Simulation summary

optB88-vdW gives NiF3 (Pm-3m) a volume of 12.9 A^3/atom.

DFT-r2SCAN gives HgSb2S4 (C2/m) a volume of 26.0 A^3/atom.

MS0 predicts that TaNb2Mo5 (I4/mmm) has a volume of 16.3 A^3/atom.

MACE-MPA-0 (machine-learned potential) gives hexagonal ZrO (P-62m) a volume of 13.1 A^3/atom. Measurements on ZrO (Fm-3m) find a volume of 12.33 Å³/atom (diffraction).